Computed values

compound	space group	system	functional	remark	result	measured
fergusonite GdNbO4	-	Eu_Gd defect, 1 out of 4	SevenNet-0 (machine-learned potential)	-	substitution energy 1.90 eV	-
ordered Ge0.75Si0.25	R3m	As_Ge defect (site 4 of 12), 1 out of 36	HSE	-	calculated gap between filled and empty levels 0.000 eV	-
Cs2AgNbSe4	C2/c	I substituting for Se, 1 in 16	GGA-PBEsol	-	net spin moment of the cell 1 μB; largest spin moment on one atom 0.428 μB	-
PtV7	I4/mmm	(100) surface plane, film thickness 4.2 Å	r2SCAN+SOC	-	calculated band gap 0.00 eV	-
Hg4Te7Zn3	Cm	Cu_Hg defect (site 4 of 4), 1 out of 12	vdW-DF3-opt1	-	substitution energy 0.14 eV	-
Br2HfS2	C2/m	-	LDA	-	hole mass (harmonic mean over directions) 2.630 m_e	-
Ba6Ni5O15	R32	Pt substituting for Ni (site 2 of 3), 1 in 5	HSE	-	calculated widest gap near the Fermi level 2.167 eV; calculated gap between filled and empty levels 2.167 eV; net spin moment of the cell 2 μB; largest spin moment on one atom 1.698 μB	-
TaW2	P63/mmc	-	r²SCAN	-	density of states within about 0.4 eV of the Fermi level 0.733 states/eV per atom	-
orthorhombic antiperovskite OSiSr3	-	-	GGA-PBEsol	-	volume 25.1 Å³ per atom	volume = 25.54 Å³/atom (diffraction)
CaPPd2Si	I4mm	(100) surface plane, film thickness 4.1 Å	HSE	doubtful: it includes the strain energy of another functional's geometry	surface energy 1.08 J/m²	-
CaO3Si-walstromite	-	-	HSE	-	calculated widest gap near the Fermi level 6.557 eV; calculated gap between filled and empty levels 6.557 eV	-
Sr2AsCl	R-3m	(11-20) surface, 11.1 Å film	TASK	-	ionization potential 3.20 eV	-
CuNi5Se8	F-43m	-	HSE	-	formation energy -0.31 eV per atom	-
V2W4CN5	P3m1	S substituting for N (site 5 of 5), 20% S	HSE	-	density of states within about 0.4 eV of the Fermi level 0.237 states/eV per atom	-
Co7Pt6	R-3m	(10-11) surface plane, film thickness 4.0 Å	MEAM (force field)	-	surface energy 1.21 J/m²	-
Ge2V3W3	R32	-	HSE	-	calculated band gap 0.00 eV	-
C2Sc3	P-3m1	S_C defect, 1 out of 14	PET-OMat-S (machine-learned potential)	-	substitution energy -2.92 eV	-
Ca5ZnIn4	P4/mmm	(110) surface, 5.3 Å film	GGA-PBEsol	doubtful: the cells may differ in a second way, such as a distortion that only some of them made, so their differences needn't come from the stated change	work function 2.99 eV	-
MgS2SeZn2	Imm2	(100) surface plane, film thickness 3.9 Å	GGA-PBEsol	-	electron affinity 3.35 eV	-
GaO2V	R-3m	(11-20) surface plane, film thickness 8.3 Å	r²SCAN	-	surface energy 0.93 J/m²	-
C15 Ir2Sc	Fd-3m	Lu_Sc defect, 1 out of 8	vdW-DF	doubtful: it includes the strain energy of another functional's geometry	substitution energy -0.41 eV	-
BiO2Y2	I4/mmm	Mn_Bi defect, 1 out of 5	GGA-PBEsol	-	lattice constant a 3.849 Å; lattice constant c 13.27 Å; mean distance from the doped site to its 20 nearest neighbours 3.638 Å; change in volume per atom 0.164 %	-
AlCoHfIr	I-4m2	-	HISS	-	volume 14.9 Å³ per atom	-
AuBiSn2	R-3m	-	GGA-PBEsol	-	volume 26.2 Å³ per atom	-
Pt3In	P63/mmc	(0001) surface, 6.9 Å film	WC	doubtful: it includes the strain energy of another functional's geometry	surface energy 1.61 J/m²	-
AlPd2	Pnma	Li_Al defect, 1 out of 8	v2-sregTM	-	density of states within about 0.4 eV of the Fermi level 0.351 states/eV per atom	-
Ag2HgGeS4	I-4	-	GGA-PBEsol	-	mean electron effective mass 0.06 electron masses	-
Cd3Zn2SeTe4	I-4m2	(100) surface, 8.8 Å film	r²SCAN	-	electron affinity 3.76 eV	-
tiemannite (HgSe)	-	Zn_Hg defect, 1 out of 16	PBE0	doubtful: the k-mesh, or the interpolation on it, may be too coarse	calculated widest gap near the Fermi level 0.404 eV; calculated gap between filled and empty levels 0.404 eV	undoped HgSe (F-43m): band gap = 0.0 eV (zero-gap material)
Ga2Mg	I4/mmm	In_Mg defect, 1 out of 9	GGA-PBEsol	-	density of states within about 0.4 eV of the Fermi level 0.403 states/eV per atom	-
La5RuSn2	Pbam	-	HSE12s	-	calculated band gap 0.00 eV	-
Al4CoGe2Y2	I4/mmm	(001) surface plane, film thickness 9.7 Å	HSE	-	calculated band gap 0.00 eV	-